DFT results

N1 Pt1 Ti1 Zr2 (P4/mmm)
functional: r²SCAN
volume: 16 Å³/atom

Ag1 Ca1 F6 Ni1 (C2/c)
functional: r2SCAN+U
volume: 14 Å³/atom

Sr2NbMoO6 (P21/c)
functional: r2SCAN+U
volume: 13 Å³/atom

Ga1 Ti1 Zn2 (P4/mmm)
functional: r²SCAN
volume: 15 Å³/atom

Pd2 Y1 (Cmcm)
functional: r²SCAN
volume: 19 Å³/atom

Y3Co3Al4 (Pnma)
functional: r²SCAN
volume: 18 Å³/atom

Ce1 I1 O1 (P4/nmm)
functional: r2SCAN+rVV10
volume: 26 Å³/atom

Fe4 O12 Sr1 Y3 (Pm)
functional: r2SCAN+U
volume: 11 Å³/atom

CrSbS2 (R-3m)
functional: r²SCAN
volume: 21 Å³/atom

Hg1 Rb4 S3 (Cc)
functional: r2SCAN+rVV10
volume: 34 Å³/atom

Na3AlCr2Se6 (C2/m)
functional: r²SCAN
volume: 21 Å³/atom

Ca3Al4Si2 (C2/m)
functional: r²SCAN
volume: 23 Å³/atom

Ac1 K3 Nb2 O8 (P-3m1)
functional: r²SCAN
volume: 20 Å³/atom

Ca3 O4 Zn1 (Pmn21)
functional: r²SCAN
volume: 15 Å³/atom

ScRhAs (P-62m)
functional: r²SCAN
volume: 16 Å³/atom

Al9 Fe2 Sr1 (P6/mmm)
functional: r²SCAN
volume: 18 Å³/atom

RbKGeSe2S (C2/m)
functional: r2SCAN+rVV10
volume: 31 Å³/atom

Ca2 I1 Li1 O6 (P21/c)
functional: r²SCAN
volume: 12 Å³/atom

LiGeVTe3 (P21/m)
functional: r2SCAN+rVV10
volume: 25 Å³/atom

Pa1 Rb4 S8 U3 (R-3m)
functional: r2SCAN+rVV10
volume: 28 Å³/atom

Cl2 H1 K3 O6 Pt1 S2 (Cmc21)
functional: r²SCAN
volume: 18 Å³/atom
experiment: volume 18.66 Å³/atom (diffraction)

CuMn(SeO4)2 (C2/m)
functional: r2SCAN+U
volume: 13 Å³/atom

Br1 F1 (P212121)
functional: r2SCAN+rVV10
volume: 22 Å³/atom

Y4PdAu3 (Pmm2)
functional: r²SCAN
volume: 23 Å³/atom

Cu2 Na3 O4 (P21/c)
functional: r²SCAN
volume: 13 Å³/atom

Ba1 Pa2 S6 (P-31m)
functional: r2SCAN+rVV10
volume: 30 Å³/atom

Al2 Eu2 Ge4 Sr1 (C2/m)
functional: r²SCAN
volume: 23 Å³/atom

Br5 Cd1 Ga1 (C2/c)
functional: r2SCAN+rVV10
volume: 32 Å³/atom

Au6 Pd5 Pt1 (Immm)
functional: r²SCAN
volume: 16 Å³/atom

Ag5 Al5 Y2 (Pmmm)
functional: r²SCAN
volume: 19 Å³/atom

Br2 Cl1 Pr1 (P21/m)
functional: r2SCAN+rVV10
volume: 29 Å³/atom

Ca2La2Pd3 (R-3m)
functional: r²SCAN
volume: 26 Å³/atom